When the (100) surface of PtNiSi2 (Pmn21) (3.5 Å film) is calculated with LDA, the surface energy σ is 2.14 J m⁻². When SrHfO₃ (Pnma, no. 62) is calculated with SevenNet-0 (machine-learned potential), the V/N is 13.9 Å^3/atom. When the (110) surface of AlN (Fm3̄m, no. 225) (4.3 Å slab) is calculated with LAK (remark: doubtful: it includes the strain energy of another functional's geometry), the surface energy σ is 3.77 J m⁻². We ran PW91 on NbRuCoAl (P4mm, no. 99) (remark: doubtful: it includes the strain energy of another functional's geometry) and found that its ΔHf is -0.42 eV per atom. We ran r2SCAN on Ag_Mg in MgRuSn₄ (I4/mcm, no. 140) (1-in-4 replacement) and found that its DOS within ~0.4 eV of EF is 0.191 states/eV per atom. When the (100) surface of ordered PtGe₀.₅Si₀.₅ (Pmn2₁, no. 31) (5.5 Å slab) is calculated with PET-OMat-S (machine-learned potential), the surface energy σ is 1.18 J m⁻². We ran PBE+D3(BJ) on As_Se (site 2 of 2) in ε-GaSe (1-in-16 doping, with -0.75% equibiaxial strain parallel to (0001)) (remark: doubtful) and found that its total spin moment per cell is 0.208 μ_B and its largest local spin magnetic moment μ_spin is 0.021 μ_B. We ran PBE on the (112̄0) surface of SnGe₂S₃ (P3m1, no. 156) (7.7 Å slab) and found that its computed direct band gap is 1.008 eV. When IrCoGeSi (P2₁, no. 4) is calculated with PET-OMat-S (machine-learned potential), the incompressibility is 141 GPa. When the (010) surface of PtCu3 (C2/m) (5.4 Å film) is calculated with PBEsol, the mean nearest-neighbour distance is 2.482 Å, the height difference between the highest and lowest nuclei in the film is 3.939 Å and the minimum distance between any two atoms is 2.467 Å. We ran PBE on ordered Cs₀.₇₅K₀.₂₅Cl (Pm3̄m, no. 221) and found that its average ε∞ is 2.347, its long-wavelength refractive index n∞ averaged over polarisation directions is 1.532 and its birefringence Δn (ne − no) is 0.000. When neutral Ta_Zr in ZrTaC₂ (R3̄m, no. 166) (28-atom supercell, referenced to the pure elements) is calculated with PET-OMAD-S (machine-learned potential), the formation enthalpy is 0.77 eV. When ordered Al₀.₅Ga₀.₅P (P4̄m2, no. 115) is calculated with PBEsol, the V/N is 20.3 Å^3/atom. When a two-dimensional (2D) nanosheet of HfSeTe (P3m1, no. 156) (4 ML) is calculated with vdW-DF-C09, the DOS within ~0.2 eV of EF is 0.201 states/eV per atom. We ran PBE on WMoSi4 (P21/m) and found that its lowest zone-center optical phonon frequency (negative if imaginary) is 148.1 1/cm. When Ba_La (site 2 of 2) in cubic La₂O₃ (Ia3̄, no. 206) (1-in-16 replacement) is calculated with r2SCAN (remark: doubtful: the moment doesn't fit the electron count, so bands are partly filled on this k-mesh), the total spin moment per cell is 0.565 μ_B and the largest local spin magnetic moment μ_spin is 0.050 μ_B. When YInO3 (R32) is calculated with HSE06@PBE, the computed largest energy gap near the Fermi level is 3.998 eV and the computed E_LUMO − E_HOMO is 3.998 eV. Measurements on YInO3 (P63cm) find a band gap of 3.8 eV (powder, diffuse reflectance edge). We ran LDA on a neutral As vacancy (3-fold site) in InBAs2 (P3m1) (36-atom cell) and found that its DOS within ~0.4 eV of EF is 0.204 states/eV per atom. We ran PBE on ordered ZrAs₁.₂₅P₀.₇₅ (Pm, no. 6) (remark: doubtful: it includes the strain energy of another functional's geometry) and found that its formation energy referenced to the Pnma phases of ZrAs₂ and ZrP₂ is 15.54 meV per atom. When P substituting for Se (next to 3 Ti) in a sheet of TaTi2Se6 (8.33% P) is calculated with PBEsol, the work function φ is 5.12 eV. When the (112̄0) surface of Ni₂AuIn₂ (P3m1, no. 156) (6.4 Å slab) is calculated with PBEsol, the mean nearest-neighbour distance is 2.547 Å, the height difference between the highest and lowest nuclei in the film is 4.588 Å and the minimum distance between any two atoms is 2.475 Å. When neutral Cu_In in alpha-CuInSe₂ (32-atom simulation cell) is calculated with PBE, the average outward breathing displacement of the defect's nearest neighbours is -0.189 Å and the largest host-atom relaxation distance is 0.195 Å. We ran r2SCAN on a film with its surfaces parallel to the (010) planes of HfO₂ (approx. thickness 8 Å, W instead of the outermost Hf) and found that its ionization potential is 5.77 eV. When ordered BiSbS₁.₅Te₁.₅ (Cm, no. 8) is calculated with PBEsol (remark: doubtful: the gap is so narrow that the bands may be crossed or inverted), the computed direct band gap is 0.038 eV.